Simulation summary

formula & space group & system & method & remark & result & expt. \\
\hline
Hg$_{8}$Cd$_{3}$MoTe$_{12}$ & P1, No. 1 & - & DFT-HSE06 & - & calculated bandgap 0.00 eV & - \\
Sc3Si5 & P-62m & (10-10) surface & DFT-r2SCAN & - & γ$_{surf}$ 1.04 J m-2 & - \\
Sr$_{3}$Ge$_{2}$O$_{7}$(001) surface & I4/mmm, No. 139 & - & DFT-r2SCAN & - & IP 3.79 eV & - \\
LaScIr & P4/nmm & - & r2SCAN+rVV10 & - & E$_{form}$ -0.74 eV per atom & - \\
CrBe$_{4}$Al & P$\bar{3}$m1, No. 164 & H in an interstitial position & DFT-r2SCAN & - & H–host binding energy for a single guest atom -0.94 eV; change in cell volume induced by one extra hydrogen atom 2.3 Å3; change in total magnetic moment of the cell on adding one H atom 0.64 μ_B & - \\
Mn$_{5}$Si & C2/m, No. 12 & - & DFT-r2SCAN & - & ρ 6.12 g/cm³; E$_{compound}$ − E$_{competing}$ phases 71 meV per atom; cohesive energy 3.58 eV per atom; N(E$_{F}$) 0.76 per eV per atom & - \\
Zr$_{3}$CuGa$_{3}$ & Cmcm, No. 63 & - & DFT-r2SCAN & - & E$_{form}$ -0.57 eV per atom & - \\
AlGeSe3 & R-3 & - & r2SCAN+D4 & - & E$_{form}$ -0.63 eV per atom & - \\
Cu$_{2}$GeTeSe$_{2}$ & Imm2, No. 44 & - & DFT-HSE06 & - & calculated lowest direct bandgap 0.57 eV; calculated E$_{g}$^SOC 0.40 eV & - \\
Ca$_{7}$CuZn$_{24}$O$_{32}$ & P1, No. 1 & - & B3LYP & the magnetic order is undecided & maximum local moment m$_{max}$ 0.70 μ_B; saturation magnetization 0.01 T & - \\
AlTi$_{4}$N$_{3}$ MAX phase & - & - & DFT-PBEsol & - & G-modulus 161 GPa; Young's modulus 386 GPa & shear modulus 127 GPa, Young's modulus 310 GPa (polycrystal, 295 K, ultrasonic pulse-echo) \\
Rb$_{2}$Ga$_{2}$B$_{2}$P$_{4}$O$_{16}$(OH)$_{2}$ & P1, No. 1 & - & DFT-HSE06 & - & calculated lowest direct bandgap 7.00 eV & - \\
Cu2MgIn2S5 & C222 & - & DFT-r2SCAN & - & V/N 21.5 Å³ per atom & - \\
B1 hafnium(III) nitride & - & - & DFT-r2SCAN & - & ρ 13.82 g/cm³; E$_{compound}$ − E$_{competing}$ phases 37 meV per atom; cohesive energy 7.52 eV per atom; N(E$_{F}$) 0.30 per eV per atom & density 14 g/cm³ (theoretical density), cohesive energy 371 kcal/mol \\
Sr$_{16}$V$_{12}$O$_{39}$ & P1, No. 1 & - & DFT-r2SCAN & the magnetic order is undecided & magnetic moment 0.01 μB per atom & - \\
CrZrTe$_{4}$ & P2/m, No. 10 & - & r2SCAN+rVV10 & - & E$_{exfol}$ 21.1 meV/Å^2; exfoliation energy E$_{exf}$ (dispersion term omitted) 5.28 meV/Å^2 & - \\